Simulation summary

According to hybrid DFT (HSE06), PtCd8Hg7Se8S8 (P1) has a calculated band gap of 0.60 eV.

At the DFT (r2SCAN) level, Ru6HfCaB4 (Pmmm) shows a formation energy of -0.41 eV/atom.

According to DFT (r2SCAN), the Ti4AlN3 (10-10) surface (P63/mmc) has an adsorption energy of F by r2SCAN of -2.186 eV.

At the DFT (r2SCAN) level, the Co3MnGe2 (11-20) surface (P-3m1) shows a surface energy of 1.61 J/m2.

At the r²SCAN, without spin-orbit coupling, over all directions level, Sr2CdZnS4 (I-42m) shows an electron effective mass of 0.27 m_e.

In the lab, PbO2 (P42/mnm) shows a density of 9.375 g/cm³ (β, single crystal) and a cohesive energy of 232.3 kcal/mol (rutile). At the DFT (r2SCAN) level, rutile PbO2 shows a density of 9.39 g/cm³, an energy above competing phases of -45 meV/atom, a cohesive energy of 3.80 eV/atom and a states at Fermi level of 0.04 per eV per atom.

At the DFT (r2SCAN) level, the NiAs-type ZrTe (10-10) surface shows a work function of 3.69 eV.

At the DFT (r2SCAN) level, the sulvanite-type NbCu3Se4 (100) surface (remark: may be polar) shows a surface energy of 0.63 J/m2.

When Re (P63/mmc) is measured, the band gap is 0 eV (a metal, no gap). At the r²SCAN+rVV10 level, hcp Re (P63/mmc) shows a calculated band gap of 0.00 eV.

According to HSE06+D3, SnIn2ZnAs4 (I-42m) has a volume of 25.9 Å³/atom.

At the DFT (r2SCAN) level, Hf24Ge7SiO64 (P-42m) shows a density of 9.38 g/cm³, an energy above competing phases of 18 meV/atom and a cohesive energy of 7.15 eV/atom.

According to r²SCAN with independent particles and HSE06's gap, at 589 nm, Ba5Nb4O15 (P-3m1) (gap: HSE06, wavelength: 589, thickness: 500) has a refractive index at 589 nm, if that lies below the direct gap of 2.19 and a birefringence at 589 nm, if that lies below the direct gap of 0.107.

At the DFT (r2SCAN) level, the (041) surface of Fe2AlB2 (Cmmm) shows a work function of 4.65 eV.

At the DFT (r2SCAN) level, the NiCaSi3 (131) surface (Cmmm) shows an adsorption energy of H by r2SCAN of -0.621 eV, an adsorption energy of CO by r2SCAN of -1.85 eV and an adsorption energy of H less that of CO by r2SCAN of 1.23 eV.

According to DFT (r2SCAN), Ti2NbC2 (C2/c) has a shear modulus of 129 GPa and a Young's modulus of 317 GPa.

According to DFT (r2SCAN), the (010) surface of PtAuAsS2 (Cmc21) (remark: may be polar) has a surface energy of 0.52 J/m2.

At the B3LYP level, CrSi28C3 (I-43m) shows a calculated band gap of 1.08 eV.

At the DFT-PBEsol level, the (01-12) surface of VMoC (P3m1) shows a surface energy of 2.93 J/m2.

According to DFT (r2SCAN), the Sn5Cu6 (112) surface (C2/c) (remark: on (112), C next to Cu, O to Cu and Sn) has a barrier to splitting adsorbed CO2 in r2SCAN of 1.37 eV, a barrier to splitting gaseous CO2 in r2SCAN of 1.281 eV, an energy of CO2's fragments side by side in r2SCAN of 1.08 eV and a transition-state energy for splitting CO2 in r2SCAN of 1.28 eV.

According to r²SCAN+rVV10, CeSr2O4 (Pbam) has a density of 5.57 g/cm³, an energy above competing phases of -32 meV/atom and a cohesive energy of 6.19 eV/atom.

According to DFT (r2SCAN), Zr3Th2Ge4 (Pnma) has a volume of 22.0 Å³/atom.

At the G0W0 from r²SCAN, with the vacuum from r²SCAN level, the BaSi6N8 (110) surface (Imm2) shows an electron affinity by G0W0 at the most stable face of 0.08 eV and an ionisation energy by G0W0 at the most stable face of 5.31 eV.

According to DFT (r2SCAN), CuAl7Ti8N16 (P-1) has a volume of 9.0 Å³/atom.

At the DFT (r2SCAN) level, Tb5Au2Bi (I4/mcm) (remark: 4f moments left out) shows a magnetic moment of 0.00 μB/atom.